## cotunnite (PbCl2) (Pnma)
PBEsol results
volume: 25 Å³ per atom
expt.: volume 25.91 Å³/atom (diffraction)

## Cs2CdSnBr5Cl (Amm2)
PBEsol results
volume: 35 Å³ per atom

## 4H-germanium, initially P63/mmc
PBE results
volume: 24 Å³ per atom
expt.: Ge (Fd-3m): volume 22.63 Å³/atom (298 K, diffraction)

## anhydrous magnesium chloride (P-4m2)
LDA results
volume: 24 Å³ per atom
expt.: MgCl2 (P-3m1): volume 22.68 Å³/atom (diffraction)

## zirconium titanate (Cmmm), biaxially strained by +0.5% in the (001) plane
PET-OMAD-S+D3(BJ) (machine-learned potential) results
volume: 11 Å³ per atom

## LiAg2 (P2/m), +1.5% uniaxial deformation along [010]
SevenNet-l3i5 (machine-learned potential) results
volume: 17 Å³ per atom

## InGaN2 (P3m1)
GFN1-xTB (tight binding) results
volume: 15 Å³ per atom

## CoRh (P4/mmm), under an applied pressure of 3 GPa
RPBE results
volume: 13 Å³ per atom

## ScHfCu2 (P4/mmm), +1% uniaxial deformation along [100]
MACE-MPA-0 (machine-learned potential) results
volume: 17 Å³ per atom

## Ga5P4As (R3m)
GFN1-xTB (tight binding) results
volume: 23 Å³ per atom

## ScAu2FeO4 (C2/m), -1% biaxial strain in the (001) plane
r2SCAN results
volume: 13 Å³ per atom

## NbMo (Cmmm)
LDA results
volume: 16 Å³ per atom

## K2PdH4 (I4/mmm)
MACE-MPA-0 (machine-learned potential) results
volume: 18 Å³ per atom

## Ni4SiGe (P-6m2)
RPBE results
volume: 12 Å³ per atom

## Mn3Co2Ni (P4/mmm), biaxially strained by -0.8% in the (001) plane
PBE results
volume: 12 Å³ per atom

## α-gallium sesquioxide (R-3c), biaxially strained by -1% in the (11-20) plane
PET-OMat-S (machine-learned potential) results
volume: 10 Å³ per atom
expt.: unstrained Ga2O3 (C2/m): volume 10.44 Å³/atom (273 K, diffraction)